We ran r²SCAN on MgRh2Ge (Fm-3m) and found that its mass per unit volume is 9.07 g/cm³, its cohesive energy is 4.76 eV per atom and its D(E_F) is 0.273 per eV per atom.
When Er3GaS6 (Cmc2_1) is calculated with r²SCAN (remark: 4f moments left out), the total magnetic moment per atom is 0.00 μB/atom.
When Mg7Si3O13 (P-43n) is calculated with r2SCAN+rVV10, the V/N is 12.5 Å³/atom.
When CaLuSe2 (R-3m) is calculated with r²SCAN, the mass per unit volume is 6.53 g/cm³, the cohesive energy is 4.91 eV per atom and the D(E_F) is 0.341 per eV per atom.
When SrGaSi (I4_1md) is calculated with r²SCAN, the calculated bandgap energy is 0.00 eV.
When CsZnI3 (P-1) is calculated with r²SCAN, the V/N is 47.0 Å³/atom.
When Nb8Pd (Fmmm) (wavelength: 633, thickness: 10) is calculated with r2SCAN+rVV10, the minimum principal-axis plasma energy ħω_p,min is 4.34 eV, the reflectivity at 633 nm is 62 %, the −ε_1/ε_2 at 633 nm is 0.33, the lightness L* is 81, the CIELAB red–green component is 1 and the CIE b* is 3.
When LiSnI3 (Imm2) is calculated with r2SCAN+rVV10, averaged at 300 K, the average effective mass of holes is 0.50 m_0.
When YAuIn (P-62m) is calculated with r²SCAN, the V/N is 22.8 Å³/atom. In experiments on YAuIn (P-62m), the volume is 22.24 Å³/atom (diffraction).
We ran r²SCAN on Li2NbN2 (P-3m1) and found that its formation energy per atom is -0.97 eV per atom.
When Y6Cu5Si7 (P-62m) (wavelength: 633, thickness: 10) is calculated with PBEsol, for the best-conducting or the mean polarisation (remark: above a zero of ε1 at 1.92 eV that is too damped to count), the lowest plasmon energy ħω_p (highest-conductivity or averaged polarization) is 15.15 eV.
When cubic perovskite BZO is calculated with HSE06+D3, the calculated minimum direct energy gap is 5.02 eV, the mass per unit volume is 6.38 g/cm³ and the formation energy with respect to competing phases is -53 meV/atom. Experimentally, BaZrO3 (Pm-3m) has a smallest direct gap of 4.86 eV (cubic perovskite, UV-visible transmittance) and a density of 6.26 g/cm³ (cubic, theoretical density).